First-principles data

* rhombohedral RbYTe2 (space group No. 166): PBEsol volume 35.9 Å³/atom
* zinc-blende ZnSe (space group F-43m), -1.5% biaxial strain in the (001) plane: Stillinger-Weber (force field) volume 22.4 Å³/atom; vs measured: unstrained ZnSe (F-43m): volume = 22.76 Å³/atom (diffraction)